## wurtzite CdSe [P6_3mc, hexagonal], under 4 GPa
PBEsol results
G_VRH: 11.59 GPa
VRH-averaged elastic modulus E: 32.97 GPa
c11: 85.88 GPa
c12: 66.14 GPa
c13: 57.87 GPa
measured: CdSe (P63mc): C13 39.3 GPa (at room temperature, on a single crystal); CdSe (P63mc) at ambient pressure: shear modulus 15.3 GPa, Young's modulus 42 GPa, C11 74 GPa (single crystal, 298 K), C12 45.2 GPa (single crystal, 298 K)

## LaZrBi [P4/nmm]
MACE-MPA-0 (machine-learned potential) results
G_VRH: 19.69 GPa
VRH-averaged elastic modulus E: 53.75 GPa
c11: 87.37 GPa
c12: 77.45 GPa
c13: 42.30 GPa
c33: 101.3 GPa

## Na3AgAu2F6 [C2/m, monoclinic]
PBEsol results
G_VRH: 11.70 GPa
VRH-averaged elastic modulus E: 32.10 GPa
highest Γ-point phonon frequency of the simulation cell: 502.3 cm-1
enthalpy of mixing ΔH_mix from the C2/m end members NaAgF2 and NaAuF2: -10.64 meV per atom
Poisson's ratio (Hill): 0.372
polycrystalline longitudinal sound velocity: 3.004 km/s

## Ca2Pt3Zn [R-3m, rhombohedral]
PET-OMAD-S (machine-learned potential) results
G_VRH: 52.09 GPa
VRH-averaged elastic modulus E: 136.4 GPa
c11: 217.6 GPa
c12: 81.03 GPa
c13: 70.41 GPa
c33: 199.7 GPa

## BeCd5Se2Te4 [P3m1, trigonal]
PET-OMat-S (machine-learned potential) results
G_VRH: 14.99 GPa
VRH-averaged elastic modulus E: 39.92 GPa
c11: 56.88 GPa
c12: 30.45 GPa
c13: 26.69 GPa
c33: 75.76 GPa

## CdScAsS [R3m, rhombohedral]
PET-MAD-S 1.6 (machine-learned potential) results
G_VRH: 12.75 GPa
VRH-averaged elastic modulus E: 35.58 GPa
c11: 73.71 GPa
c12: 47.57 GPa
c13: 44.83 GPa
c33: 91.44 GPa

## ZnCdGe2P3As [P1]
MACE-MPA-0 (machine-learned potential) results
G_VRH: 26.33 GPa
VRH-averaged elastic modulus E: 69.96 GPa
Poisson's ratio (Hill): 0.328
polycrystalline longitudinal sound velocity: 4.777 km/s
polycrystalline transverse sound velocity: 2.415 km/s
Debye temperature (elastic): 285.2 K

## AuAsO4 [I-4, tetragonal]
PBEsol results
G_VRH: 32.11 GPa
VRH-averaged elastic modulus E: 79.71 GPa
c11: 172.8 GPa
c12: -32.94 GPa
c13: 37.71 GPa

## cotunnite-type MgH2
PBEsol results
G_VRH: 33.31 GPa
VRH-averaged elastic modulus E: 85.58 GPa
Poisson's ratio (Hill): 0.284
polycrystalline longitudinal sound velocity: 7.836 km/s
polycrystalline transverse sound velocity: 4.300 km/s

## ordered Zr0.5Ti0.5Si [Amm2, orthorhombic]
PET-MAD-S 1.6 (machine-learned potential) results
G_VRH: 89.44 GPa
VRH-averaged elastic modulus E: 219.9 GPa
Poisson's ratio (Hill): 0.229
polycrystalline longitudinal sound velocity: 7.163 km/s
polycrystalline transverse sound velocity: 4.246 km/s
Debye temperature (elastic): 551.8 K

## AuPS2 [Cm, monoclinic]
LDA results
G_VRH: 25.61 GPa
VRH-averaged elastic modulus E: 66.05 GPa
Poisson's ratio (Hill): 0.289

## Sc6SiGe2Se3 [C2/m]
PET-OMat-S (machine-learned potential) results
G_VRH: 41.86 GPa
VRH-averaged elastic modulus E: 105.5 GPa
highest Γ-point phonon frequency of the simulation cell: 318.9 cm-1
enthalpy of mixing ΔH_mix from the R-3m end members Sc2GeSe and Sc2SiSe: 0.061 meV per atom
Poisson's ratio (Hill): 0.260
polycrystalline longitudinal sound velocity: 5.357 km/s

## HfNiAg [I4mm, tetragonal]
PET-OMat-S (machine-learned potential) results
G_VRH: 51.87 GPa
VRH-averaged elastic modulus E: 137.5 GPa
c11: 173.8 GPa
c12: 126.6 GPa
c13: 96.82 GPa
c33: 195.7 GPa

## GaAl6BN8 [P-4m2]
PET-OMat-S (machine-learned potential) results
G_VRH: 132.3 GPa
VRH-averaged elastic modulus E: 325.2 GPa
c11: 414.3 GPa
c12: 43.03 GPa
c13: 143.9 GPa
c33: 307.6 GPa

## Cd3Pt4Li [I4/mmm, tetragonal]
PET-OMAD-S (machine-learned potential) results
G_VRH: 48.03 GPa
VRH-averaged elastic modulus E: 129.8 GPa
c11: 194.3 GPa
c12: 109.0 GPa
c13: 131.4 GPa
c33: 178.2 GPa

## ZrRuPdGa [I-4m2, tetragonal]
PET-OMat-S (machine-learned potential) results
G_VRH: 55.52 GPa
VRH-averaged elastic modulus E: 150.0 GPa
c11: 207.4 GPa
c12: 143.8 GPa
c13: 147.9 GPa
c33: 212.7 GPa